With DFT (PBEsol), we obtain for YGaN2 (P-4m2, #115) ((001) plane strained biaxially by -1%) a strain normal to the (001) plane of 1.340 %.
With DFT (PBE), we obtain for K2BrCl (P4/mmm, #123) a volume of 35 Å³/atom.
Measurements on unstrained SiO2 (P42/mnm) find an optical gap of 8.75 eV (single crystal, 290 K, optical absorption threshold). With GW (G0W0@PBEsol), we obtain for quartz (SiO2) (P3121, #152) ((0001) plane strained biaxially by +2.4%) a theoretical smallest direct gap of 9.120 eV.
Experiment gives Ba2N (R-3m) a volume of 35.03 Å³/atom (293 K, diffraction). Calculations on Ba2N (R-3m, #166) with revPBE yield a volume of 35 Å³/atom.